When pyrochlore Lu2Ti2O7 is calculated with PBEsol, the calculated minimum vertical band gap is 2.626 eV. When BiIn2GaO6 (space group R3, #146) is calculated with vdW-DF, the me* is 0.76 m0. When Mg6S4TeSe (space group P3, #143) (-3.6% biaxial strain in the (0001) plane, other dimensions held) is calculated with PBEsol, the calculated energy band gap is 2.75 eV. When SnSi4C5 (space group R3m, #160) (+1% biaxial strain in the (10-10) plane) is calculated with LDA (remark: doubtful: the gap is so narrow that the bands may be inverted), the me* is 0.31 m0. We ran r2SCAN on ScBN2 (space group Pna2_1, #33) (at 5 GPa) and found that its average volume per atom is 8.9 Å³/atom. When LiIrIn2 (space group Fm-3m) is calculated with PET-OMat-S (machine-learned potential), the longitudinal wave velocity of the polycrystalline aggregate is 3.788 km/s, the polycrystalline transverse sound velocity is 1.868 km/s and the elastic-constant Debye temperature TD is 240.4 K. When Mn3Pb2O9 (space group Cc) is calculated with PBE+U, the cell length a is 7.728 Å, the cell length b is 16.51 Å, the unit cell dimension c is 7.121 Å and the lattice angle β of the conventional cell is 122.1 deg. When Pd2GeBi (space group Cm, #8) (at 7.5 GPa) is calculated with SevenNet-0 (machine-learned potential), the average volume per atom is 18.2 Å³/atom. When GaIn2B3Sb6 (space group P3m1, #156) is calculated with PET-MAD-S 1.6 (machine-learned potential), the formation energy is 0.29 eV per atom. When TaSiC2 (space group P63mc) is calculated with PBEsol, the DOS within ~0.2 eV of EF is 0.356 states/eV per atom. We ran PBE on CoPd3 (space group Pm-3m) (on the lattice of Pd3Ir) (remark: doubtful) and found that its DOS within ~0.2 eV of EF is 1.649 states/eV per atom and its average band velocity magnitude at EF is 2.128 10⁵ m/s. When PdPtSi (space group P-62m, #189) is calculated with r2SCAN, the DOS within ~0.2 eV of EF is 0.175 states/eV per atom. We ran MACE-MPA-0 (machine-learned potential) on Hf4Zr2CN5 (space group Cm, #8) and found that its bulk modulus K is 268 GPa. Measurements on unstrained Sr3Ru2O7 (I4/mmm) find a volume of 12.96 Å³/atom (diffraction). We ran SevenNet-l3i5 (machine-learned potential) on Sr3Ru2O7 (space group I4/mmm, #139) (-2.25% uniaxial strain along [110]) and found that its average volume per atom is 13.5 Å³/atom. We ran PBE on RuNiCu (space group P3m1, #156) (on the lattice of CoNiCu) and found that its DOS within ~0.2 eV of EF is 1.074 states/eV per atom and its average band velocity magnitude at EF is 3.193 10⁵ m/s. When Ta5WC6 (space group C2/m, #12) is calculated with PBEsol, the DOS within ~0.4 eV of EF is 0.341 states/eV per atom. Experimentally, AuCu3 (Pm-3m) has a Debye temperature of 284 K. We ran PBEsol on L12 AuCu3 (space group Pm-3m, #221) and found that its elastic-constant Debye temperature TD is 301.9 K. We ran LDA on CuSe (space group P4/nmm, #129) (-2.25% uniaxial strain along [100], other dimensions held) and found that its calculated energy band gap is 0.00 eV. When MnNi2Sb (Fm-3m) is measured, the saturation moment per atom is 0.8175 μB (low-temperature magnetization). When Heusler MnNi2Sb (space group Fm-3m) is calculated with PW91, the magnetic moment per atom is 1.02 μB per atom. We ran HSE06@PBE on Ga2AlP3 (space group Cmc2_1, #36) (+1.6% biaxial strain in the (100) plane) and found that its calculated energy band gap is 2.15 eV. When Mn3Co3Ni2N2 (space group P4mm, #99) is calculated with PBEsol, the formation energy is -0.12 eV per atom. We ran PET-OMat-S (machine-learned potential) on CdHg4S5 (space group I-4m2) and found that its GH is 17.22 GPa, its polycrystalline Young's modulus (Hill) is 46.24 GPa, its single-crystal elastic constant C11 is 78.47 GPa, its single-crystal elastic constant C12 is 25.79 GPa, its single-crystal elastic constant C13 is 42.54 GPa and its single-crystal elastic constant C33 is 61.29 GPa. In experiments on TiZrO4 (alloy, Pbcn), the band gap is 3.65 eV (diffuse reflectance at room temperature). We ran PW91 on TiZrO4 (space group Cmmm) and found that its calculated energy band gap is 2.16 eV. When a sheet of InSe is calculated with PBEsol, the EA is 4.61 eV. When TiTaMo6 (space group P4/mmm, #123) (at 1.5 GPa) is calculated with rSCAN, the average volume per atom is 15.8 Å³/atom. When Hf3Ti2Ga3 (space group P6_3/mcm, #193) (+1.2% biaxial strain in the (0001) plane) is calculated with LDA (remark: doubtful: the average over energy may be far from the value at the Fermi level itself, and can even change the other way), the DOS within ~0.4 eV of EF is 0.926 states/eV per atom. When Ga3AsSb2 (space group Imm2, #44) (+0.8% biaxial strain in the (001) plane) is calculated with PBE+D3(BJ), the average volume per atom is 27.4 Å³/atom. We ran PBEsol on CdCoF4 (space group Cmmm) and found that its GH is 26.88 GPa, its polycrystalline Young's modulus (Hill) is 74.13 GPa, its highest spin moment of any atom is 2.674 μB, its Hill-averaged Poisson ratio is 0.379, its longitudinal wave velocity of the polycrystalline aggregate is 5.176 km/s and its polycrystalline transverse sound velocity is 2.285 km/s. When In2CuSn (space group P-3m1, #164) is calculated with PBE, the average volume per atom is 23.7 Å³/atom. We ran TPSS on Sn7C (space group P3m1, #156) (remark: doubtful: it includes the strain energy of another functional's geometry) and found that its formation energy is 0.46 eV per atom. We ran HSE06@PBE on SnMgGe2N4 (space group Cm, #8) and found that its calculated energy band gap is 1.64 eV. Measurements on GeO2 (P3221) find a band gap of 6.6 eV (hexagonal, quartz type). We ran HSE06 on hexagonal GeO2 and found that its calculated energy band gap is 5.10 eV.